{"compound": "hafnium monosilicide (HfSi)", "space_group": "No. 225", "method": "r2SCAN+rVV10", "remark": "doubtful: it includes the strain energy of another functional's geometry", "energy per atom referenced to the Pnma structure [meV/atom]": 267.5}
{"compound": "ScPt2", "space_group": "No. 139", "method": "r2SCAN", "crystal density [g/cm^3]": 14.22, "a-axis lattice constant [angstrom]": 3.350, "lattice parameter c [angstrom]": 9.050, "average nearest-neighbor distance at the 10-coordinate Sc site [angstrom]": 2.834}
{"compound": "Li2AcBSe3S", "space_group": "No. 8", "method": "r2SCAN", "formation energy per atom [eV/atom]": -1.40}
{"compound": "Au2HgSiS3Te", "space_group": "Cm", "system": "+2.25% biaxial strain in the (001) plane, other dimensions held", "method": "LDA", "remark": "doubtful: the gap is so narrow that the bands may be crossed or inverted", "theoretical band gap [eV]": 0.11}
{"compound": "Ge2Sn4Se5Te", "space_group": "No. 156", "system": "-1% biaxial strain parallel to (11-20)", "method": "PBEsol", "lowest optical phonon frequency at Γ (imaginary shown as negative) [1/cm]": 22.50}
{"compound": "SRO (SrRuO3)", "space_group": "No. 140", "system": "+1% biaxial strain parallel to (110)", "method": "PBEsol", "theoretical band gap [eV]": 0.00, "measured": "unstrained SrRuO3 (Pnma): band gap 0 eV (a metal, no gap)"}
{"compound": "tetragonal PbTiO3", "space_group": "P4mm", "system": "+1.5% shear strain between [110] and [001]", "method": "PBEsol", "remark": "doubtful: it relaxed to a cell whose proportions differ from the given one's by over 8%", "theoretical band gap [eV]": 1.71}
{"compound": "MgTiCu4", "space_group": "No. 216", "method": "HSE06", "mean atomic volume [A^3/atom]": 13.9}
{"compound": "CdZnTe2", "space_group": "No. 25", "method": "bond-order (force field)", "mean atomic volume [A^3/atom]": 30.6}
{"compound": "LiRh2In", "space_group": "No. 225", "method": "CHGNet 0.3.0 (machine-learned potential)", "mean atomic volume [A^3/atom]": 15.2}
{"compound": "Sn3Pb2SeTe4", "space_group": "No. 12", "method": "PET-OMat-S (machine-learned potential)", "transverse acoustic velocity v_T in polycrystalline form [km s⁻¹]": 1.686, "Debye temperature Θ_D from the average sound velocity [K]": 174.7}
{"compound": "CaTiN2", "space_group": "No. 122", "system": "in the unit cell of CaSnN2", "method": "r2SCAN", "theoretical band gap [eV]": 2.68}
{"compound": "Ba3Sc4O9", "space_group": "No. 166", "method": "HSE06", "theoretical band gap [eV]": 4.95}
{"compound": "CsKAs2O4", "space_group": "C2", "method": "r2SCAN+D3(BJ)", "remark": "doubtful", "m_e* [m0]": 0.96}
{"compound": "GaAlN2", "space_group": "No. 59", "system": "[010], [001] shear strain component = +1.5%", "method": "PET-OMAD-S (machine-learned potential)", "mean phonon thermal conductivity κ_ph at a temperature of 300 K [W/(m·K)]": 14.65, "average lattice thermal conductivity of the isotopically pure crystal at 300 K [W/(m·K)]": 14.71}
{"compound": "WTaNbMo3", "space_group": "Cmm2", "method": "PBEsol", "remark": "without LO-TO splitting", "highest phonon wavenumber at q = 0 (without LO–TO splitting) [1/cm]": 247}